DFT results

CaInIr in Pnma
functional: r²SCAN
incompressibility: 90 GPa

C8H9NTe in P-1
functional: PBEsol
average electron effective mass: 1.14 m0

Ag2MoBr6 in R-3
functional: PBEsol+DMFT
max. long-lived d moment (PM state): 2.152 μB
highest instantaneous on-site magnetic moment of the d electrons: 2.597 μB

AlBGa2P3Sb in P3m1, (0001) in-plane biaxial strain of -0.75%
functional: r²SCAN
near-Fermi-level density of states (DOS, window half-width ≈ 0.2 eV): 0.138 states/eV per atom
total energy per atom referenced to zero strain: 1.113 meV/atom
mean in-plane stress σ∥ (positive = tensile): -1.205 GPa

K2PdZn2Cl8 in C2/m
functional: r²SCAN
remark: doubtful: it relaxed to a cell whose proportions differ from the given one's by over 8%
average volume per atom: 27 Å³/atom

CsTe5UZr in Pmma, [001]–[010] shear strain: +1.5%
functional: HSE06
calculated bandgap energy: 0.0 eV

SSeSn in Pccm
functional: rVV10
E_f: -0.3 eV/atom

4Hc-Se2Ta in P6_3mc
functional: HSE06+D3(BJ)
near-Fermi-level density of states (DOS, window half-width ≈ 0.4 eV): 0.509 states/eV per atom

Mo12NbTa in R-3, (0001) in-plane biaxial strain of -0.75%
functional: SevenNet-l3i5 (machine-learned potential)
total energy per atom referenced to zero strain: 1.232 meV/atom
mean in-plane stress σ∥ (positive = tensile): -1.672 GPa

A-site-ordered perovskite Cu3O12V4Y
functional: LDA
total magnetic moment per atom: 0.0 μB per atom

AuC2Pd5 in C2
functional: r²SCAN
mean bond length between the Au site and its 2 nearest neighbours: 2.219 Å

As2BiCd4K4Sb in I4mm
functional: r2SCAN+SOC
average volume per atom: 30 Å³/atom

AsBa2Ge2P3 in C2, uniaxial ε_[001] = +1.6%, ε⊥ = 0
functional: HSE06
calculated bandgap energy: 1.0 eV

Co5IrTi6 in Immm, [010] axis strained uniaxially by +1%
functional: PBEsol
near-Fermi-level density of states (DOS, window half-width ≈ 0.4 eV): 1.074 states/eV per atom
spin polarisation in the vicinity of the Fermi level: 16.36 %
largest atomic spin magnetic moment: 0.967 μB
total energy per atom referenced to zero strain: 0.665 meV/atom
uniaxial stress (tension positive): 1.458 GPa

AsInMgSe in R3m
functional: PBEsol
elastic stiffness coefficient c33: 82.81 GPa
elastic stiffness coefficient c44: 15.81 GPa
Hill-averaged Poisson ratio: 0.326
longitudinal acoustic velocity (polycrystalline average): 4.173 km s⁻¹
transverse elastic wave velocity in the polycrystal: 2.120 km s⁻¹
Debye temperature from elastic wave velocities: 234.6 K

Ag2Br2I2Zn in P1
functional: PET-MAD-S 1.6 (machine-learned potential)
G_Hill: 5.77 GPa
Young's modulus E in the Hill approximation: 15.46 GPa
Hill-averaged Poisson ratio: 0.340
longitudinal acoustic velocity (polycrystalline average): 2.182 km s⁻¹
transverse elastic wave velocity in the polycrystal: 1.075 km s⁻¹
Debye temperature from elastic wave velocities: 112.0 K

MnO6Y2Zn in C2/m, nonmagnetic calculation
functional: r²SCAN
energy referenced to the solution from a ferromagnetic initial guess: 2632 meV per Mn atom

Co2NiW in I-4m2
functional: RPA@PBEsol
remark: doubtful: it includes the strain energy of another functional's geometry
E_f: 0.0 eV/atom

C5H13Cl3N2Zn in P21
functional: optB88-vdW
remark: doubtful
orientationally averaged effective hole mass (harmonic average): 3.876 m0

C3H9In in P42/n, at 4.5 GPa
functional: vdW-DF-cx
orientationally averaged effective hole mass (harmonic average): 1.233 m0

3C-Ag
functional: rMS-RPBEl
average volume per atom: 17 Å³/atom
experiment: volume = 17.06 Å³/atom (diffraction)

AsH4Rb in C2
functional: HSE06
calculated direct band gap: 3.436 eV

Hf5Se9Te in P3m1, (0001) in-plane biaxial strain of -1%
functional: rev-vdW-DF2
average volume per atom: 25 Å³/atom

InN in P42/mnm
functional: PBEsol
G_Hill: 44.71 GPa
Young's modulus E in the Hill approximation: 119.9 GPa
elastic stiffness coefficient c11: 159.9 GPa
elastic stiffness coefficient c12: 95.01 GPa
elastic stiffness coefficient c13: 100.6 GPa
elastic stiffness coefficient c33: 234.2 GPa